DFT (r2SCAN) predicts that ScRhNi2 [P4/mmm] has a magnetic moment of 0.3 μ_B/atom.
r2SCAN+SOC gives MnZnGe [P4/nmm] (remark: not the ground state) a magnetic moment of 1.1 μ_B/atom.
vdW-DF-cx predicts that VFeCoSi [F-43m] has a magnetic moment of 0.5 μ_B/atom. In experiments on VFeCoSi (alloy, Fm-3m), the saturation moment per atom is 0.525 μB (film, 10 K, saturation magnetisation).
DFT-PBEsol predicts that NbCo5 [Cmmm] (on the lattice of NbIr5) has a magnetic moment of 1.1 μ_B/atom.
hybrid DFT (HSE06) gives SrMnSn [P4/nmm] (on the lattice of BaMnSn) a magnetic moment of 0.0 μ_B/atom.
optB88-vdW gives RuCoAl [Cmcm] a magnetic moment of 0.7 μ_B/atom.
r2SCAN+D3(BJ)-ATM gives VReS3Te [P3m1] (on the lattice of MoReS3Te) a magnetic moment of 0.2 μ_B/atom.
TASK predicts that CsNaMoCl6 [P312] (+1.2% biaxial strain in the (0001) plane) has a magnetic moment of 0.2 μ_B/atom.
DFT-PBEsol gives Ti3Co2Cu [P4/mmm] (-3% biaxial strain in the (001) plane) a magnetic moment of 0.2 μ_B/atom.
HISS predicts that MnPtF6 [R-3] (+3% uniaxial strain along [11-20], other dimensions held) has a magnetic moment of 0.0 μ_B/atom.
DFT-PBEsol predicts that CsVS2 [C2/c] (-3% uniaxial strain along [010], other dimensions held) has a magnetic moment of 0.1 μ_B/atom.
hybrid DFT (HSE06) gives Y2TiNbGe2 [P-4m2] a magnetic moment of 0.1 μ_B/atom.
DFT (r2SCAN) predicts that MnPt2Ni9 [P-3m1] has a magnetic moment of 1.0 μ_B/atom.
r2SCAN+SOC gives Pt2CoAl [P4/mmm] a magnetic moment of 0.5 μ_B/atom.
hybrid DFT (HSE06) predicts that Mg3Nd [Fm-3m] (remark: doubtful: the run may have ended in a false, metastable or unconverged electronic or spin state) has a magnetic moment of 1.0 μ_B/atom.
N12 gives NbMnTe4 [P2/m] (on the lattice of IrMnTe4) a magnetic moment of 0.6 μ_B/atom.